First-principles data

According to r²SCAN, hexagonal KRh₂Sn in P6₃/mmc has an E_f of -0.05 eV per atom. At the r²SCAN level, a (110)-oriented surface of tetragonal SrMg₄Sn₂ in P4₂/mnm shows a surface energy σ of 0.73 J m⁻². According to r²SCAN, helium in an interstitial position (Heᵢ) in tetragonal Nb₄N₅ in I4/m has a He–host binding energy for a single guest atom of -1.06 eV, a partial atomic volume of a single added He atom of 1.8 Å³ and a change in total magnetic moment of the cell on adding one He atom of 0.00 μ_B. At the r²SCAN level, PdSe in P42/m shows a cell volume per atom of 20.1 Å^3/atom. As measured, PdSe (P42/mbc) has a volume of 19.50 Å³/atom (153 K, diffraction).